DFT results

Calculations on GeSi2O6 [No. 5] (-3% uniaxial strain along [100]) with DFT-PBE yield a first-shell O bond distance (max.) of 1.769 angstrom and an average lateral strain of 0.552 %. Calculations on ThOs2B2 [Fddd] with DFT (r2SCAN) yield a lowest zone-center optical phonon frequency (negative if imaginary) of 58.00 cm^-1. With DFT-PBE, we obtain for Cd3Hg2Te5 [No. 160] a unit-cell edge length a of 4.697 angstrom, a c lattice constant of 57.38 angstrom, a calculated density of 6.255 g/cm3, an avg. NN distance rNN of 2.871 angstrom, a shortest Cd–X distance (X in the first shell) of 2.867 angstrom and a first-shell Cd bond distance (max.) of 2.872 angstrom. Calculations on GeSiC2 [No. 186] (on the lattice of TiSiC2) with DFT-PBEsol yield a CBM effective mass of 0.33 m_e. Calculations on Al2S2Se [No. 164] with PBE+D3(BJ) yield a harmonic mean of the directional hole effective masses of 0.625 m_e. Calculations on Cs2Pb2Cl3I3 [Pmm2] with DFT-PBE yield a volume per atom of 45.3 A^3/atom. Calculations on silver indium selenide [No. 156] with PET-OMat-S (machine-learned potential) (remark: without LO-TO splitting) yield a highest Γ-point phonon frequency of 203 cm^-1. Measurements on AgInSe2 (I-42d) find a highest zone-centre phonon of 219 cm⁻¹ (single crystal, polarised far-infrared reflectivity at room temperature). With DFT (r2SCAN), we obtain for Y3Sc3FeSb2 [No. 38] (-1% uniaxial strain along [010]) a unit-cell edge length a of 4.086 angstrom, a cell parameter along the b axis of 13.50 angstrom, a c lattice constant of 7.941 angstrom, a calculated density of 5.315 g/cm3, an avg. NN distance rNN of 2.885 angstrom and a shortest Fe–X distance (X in the first shell) of 2.646 angstrom. Calculations on Co5Cu [No. 164] (-0.8% biaxial strain in the (0001) plane) with DFT-PBE yield a unit-cell edge length a of 2.473 angstrom, a c lattice constant of 12.38 angstrom, a calculated density of 9.069 g/cm3, an avg. NN distance rNN of 2.462 angstrom, a shortest Cu–X distance (X in the first shell) of 2.473 angstrom and a first-shell Cu bond distance (max.) of 2.577 angstrom. With HSE06@PBE, we obtain for orthorhombic tridymite (silica) [No. 20] (+2.4% biaxial strain in the (001) plane) a calculated direct gap Eg,dir of 7.242 eV. In experiments on unstrained SiO2 (P42/mnm), the optical gap is 8.75 eV (single crystal, 290 K, optical absorption threshold). With PET-OMAD-S (machine-learned potential), we obtain for Ti8Si7Ge [No. 10] (+1.2% uniaxial strain along [100]) (remark: doubtful) a strain energy of 0.325 meV atom⁻¹ and a uniaxial stress (tension positive) of 0.699 GPa. Calculations on Sn2GeSi5 [No. 6] with SevenNet-l3i5 (machine-learned potential) yield a formation enthalpy of 0.13 eV per atom. With DFT-PBEsol, we obtain for Sb2O5 [P21/c] (-1.6% biaxial strain in the (100) plane) a volume per atom of 11.3 A^3/atom. Experiment gives unstrained Sb2O5 (C2/c) a volume of 11.37 Å³/atom (diffraction). With GFN1-xTB (tight binding), we obtain for Bi3SbTe6 [No. 160] (+2% biaxial strain in the (0001) plane, other dimensions held) a strain energy of 7.127 meV atom⁻¹ and a mean in-plane normal stress in the tension-positive convention of 1.796 GPa. With DFT-PBE, we obtain for PZT 50/50 [No. 123] a CBM effective mass of 0.77 m_e. Calculations on Hf3S5Se [No. 156] with PBE+D3(BJ) yield a lowest zone-center optical phonon frequency (negative if imaginary) of 21.07 cm^-1, a relative permittivity εr (electronic contribution, averaged over directions) of 9.845 and an isotropically averaged refractive index n(λ → ∞) of 3.138. Calculations on 2H-gallium antimonide with PET-MAD-S 1.6 (machine-learned potential) yield an elastic tensor component C44 of 26.66 GPa, a polycrystalline Poisson's ratio ν (Hill average) of 0.235, an empirical Vickers hardness estimate of 4.790 GPa, a longitudinal acoustic velocity (polycrystalline average) of 4.082 km s⁻¹, a speed of sound (shear waves, polycrystal) of 2.402 km s⁻¹ and an elastic-constant Debye temperature TD of 258.2 K. In the lab, GaSb (F-43m) shows a Poisson's ratio of 0.248 (isotropic average of measured elastic constants), a Knoop hardness of 448 kgf/mm² (single crystal), a longitudinal speed of sound of 4.3 km/s, a transverse speed of sound of 2.52 km/s and a Debye temperature of 265 K. Calculations on SnBi2Te4 [No. 22] with DFT-PBE yield a unit-cell edge length a of 8.951 angstrom, a cell parameter along the b axis of 8.962 angstrom, a c lattice constant of 12.60 angstrom, a calculated density of 6.882 g/cm3 and an avg. NN distance rNN of 3.154 angstrom. When SnBi2Te4 (trigonal, R-3m) is measured, the density is 7.49 g/cm³ (calculated from lattice parameters). Calculations on B2 cesium iodide with hybrid DFT (HSE06) yield a calculated direct gap Eg,dir of 4.783 eV. Experimentally, CsI (Pm-3m) has a band gap of 6.2 eV. Calculations on α-silicon nitride [No. 159] (+0.8% biaxial strain in the (0001) plane) with GFN1-xTB (tight binding) yield a volume per atom of 11.5 A^3/atom. Measurements on unstrained Si3N4 (P31c) find a volume of 10.49 Å³/atom (diffraction). Calculations on K2Sn2O3 [No. 199] (+1.6% biaxial strain in the (111) plane) with DFT-PBEsol yield a harmonic mean of the directional hole effective masses of 0.219 m_e, a strain energy of 1.483 meV atom⁻¹ and a mean in-plane normal stress in the tension-positive convention of 0.873 GPa. With DFT (LDA), we obtain for a freestanding sheet of Sn4SSeTe2 a CBM effective mass of 0.18 m_e. With DFT-PBEsol, we obtain for CaSrZr2O6 [No. 38] a volume per atom of 14.1 A^3/atom. Calculations on HfTiSi4 [No. 38] (+1.5% biaxial strain in the (001) plane) with DFT-PBE yield a first-shell Si bond distance (max.) of 2.809 angstrom and a lattice strain perpendicular to the (001) planes of -1.165 %. Calculations on ZnAl6SiN8 [No. 6] (-1.5% biaxial strain in the (010) plane) with PET-OMat-S (machine-learned potential) yield a strain energy of 5.513 meV atom⁻¹ and a mean in-plane normal stress in the tension-positive convention of -5.625 GPa. With DFT-PBE, we obtain for Co3NiAl4 [No. 146] a volume per atom of 12.2 A^3/atom. Calculations on In2ScAlN4 [No. 160] with PET-OMat-S (machine-learned potential) yield a formation enthalpy of -0.58 eV per atom. With LAK, we obtain for BaSn2Bi2 [P-3m1] a volume per atom of 41.3 A^3/atom. With PW91, we obtain for LaYLuScO6 [No. 146] a calculated E_gap of 4.06 eV. Calculations on MoSTe [R3m] (-1.2% biaxial strain in the (0001) plane) with vdW-DF-cx (remark: without LO-TO splitting) yield a highest Γ-point phonon frequency of 414 cm^-1. With DFT-PBE, we obtain for WCo7 [No. 25] a near-Fermi-level density of states (DOS, window half-width ≈ 0.2 eV) of 1.054 states/eV per atom, an electron spin polarization in an energy window around EF of -35.32 % and a largest local magnetic moment (spin contribution) of 1.646 Bohr magnetons. Calculations on PdAgCu2 [P4/mmm] with DFT-PBEsol yield a near-Fermi-level density of states (DOS, window half-width ≈ 0.2 eV) of 0.289 states/eV per atom.